Computed values

Experiment gives unstrained KCoO2 (P4/nmm) a volume of 14.36 Å³/atom (diffraction). KCoO2 (#129) (-1% biaxial strain in the (001) plane) was studied in B3LYP (remark: not the ground state), where its cell volume per atom equals 15 Å³/atom.

Ti2RhAl3 (#156) was studied in MS-PBEl, where its cell volume per atom equals 16 Å³/atom.

Within HSE06, ZrRh2Cu (#225) is found to have a cell volume per atom of 15 Å³/atom.

When unstrained MgTiO3 (R-3) is measured, the volume is 10.25 Å³/atom (diffraction). geikielite (magnesium titanium trioxide) (#148) (-1.2% uniaxial strain along [1-100]) was studied in CHGNet 0.3.0 (machine-learned potential), where its cell volume per atom equals 11 Å³/atom.

W8AlB3 (P422) was studied in HSE06, where its cell volume per atom equals 13 Å³/atom.

Within MACE-MPA-0 (machine-learned potential), Al2Ga2P3As (#156) is found to have a cell volume per atom of 22 Å³/atom.

In2HfBr6 (#12) was studied in PET-MAD-S 1.6 (machine-learned potential), where its cell volume per atom equals 33 Å³/atom.

Within PBEsol, Ca4Au (#221) is found to have a cell volume per atom of 37 Å³/atom.

VIr2Zn (#123) was studied in SCAN, where its cell volume per atom equals 13 Å³/atom.

Sc2AlN3 (#139) (+0.75% uniaxial strain along [001]) was studied in SCAN, where its cell volume per atom equals 11 Å³/atom.

When CdIn2S4 (Fd-3m) is measured, the volume is 22.48 Å³/atom (diffraction). CdIn2S4 (I4/m) was studied in r2SCAN, where its cell volume per atom equals 26 Å³/atom.

LiGaSeS (I212121) (-0.75% biaxial strain in the (001) plane) was studied in PBEsol, where its cell volume per atom equals 21 Å³/atom.

Within r2SCAN, VMoTaO6 (#102) (remark: not the ground state) is found to have a cell volume per atom of 11 Å³/atom.

Within LDA, InGaB2N4 (Amm2) (+3.6% uniaxial strain along [010]) is found to have a cell volume per atom of 9 Å³/atom.

Measurements on Ti6O (P-31m) find a volume of 15.43 Å³/atom (diffraction). Ti6O (#162) was studied in TPSS, where its cell volume per atom equals 15 Å³/atom.

In the lab, unstrained MgCO3 (R-3c) shows a volume of 9.32 Å³/atom (diffraction). Within PET-OMat-S (machine-learned potential), calcite-type magnesium carbonate (-1.5% biaxial strain in the (0001) plane) is found to have a cell volume per atom of 9 Å³/atom.

Measurements on Mn (I-43m) at ambient pressure find a volume of 12.20 Å³/atom (diffraction). Within MEAM (force field), Mn (R-3m) (at 5 GPa) is found to have a cell volume per atom of 12 Å³/atom.

Rb2Ga2SiGe (#187) was studied in HSE06, where its cell volume per atom equals 30 Å³/atom.

Within OFR2, Na2LiRhH6 (P-3m1) is found to have a cell volume per atom of 11 Å³/atom.

Within SCAN, Li2YLuS4 (I-4m2) is found to have a cell volume per atom of 20 Å³/atom.

Within vdW-DF3-opt1, ZrGaAl2 (I4/mmm) is found to have a cell volume per atom of 17 Å³/atom.

When unstrained CsPbBr3 (Pnma) is measured, the volume is 39.83 Å³/atom (diffraction). orthorhombic caesium lead bromide (#62) (+2.4% uniaxial strain along [100]) was studied in PET-OMAD-S+D3(BJ) (machine-learned potential), where its cell volume per atom equals 35 Å³/atom.

Sr2Cr3As2O2 (#119) was studied in HISS, where its cell volume per atom equals 18 Å³/atom.

Within PBEsol, AgCuZnGeTe4 (#82) (+0.75% biaxial strain in the (001) plane) is found to have a cell volume per atom of 28 Å³/atom.

Ba2InRh3O8 (R3m) was studied in r2SCAN, where its cell volume per atom equals 15 Å³/atom.

Within HSE06, PdCuAsSe (#129) is found to have a cell volume per atom of 22 Å³/atom.

Cd2SO (#26) was studied in PET-MAD-S 1.6 (machine-learned potential), where its cell volume per atom equals 20 Å³/atom.

Within rMS-RPBEl, CoAl3 (#63) is found to have a cell volume per atom of 14 Å³/atom.

BaSrCo3O5 (#38) was studied in PBEsol, where its cell volume per atom equals 13 Å³/atom.

In2AlGaB2N6 (P1) (at 3 GPa) was studied in PBEsol, where its cell volume per atom equals 11 Å³/atom.

When MgF2 (P42/mnm) is measured, the volume is 10.73 Å³/atom (diffraction). fluorite-type magnesium difluoride was studied in optB88-vdW, where its cell volume per atom equals 10 Å³/atom.

When Ag2O (Pn-3m) is measured, the volume is 17.98 Å³/atom (diffraction). disilver oxide (Ag2O) (#225) was studied in MS-PBEl, where its cell volume per atom equals 16 Å³/atom.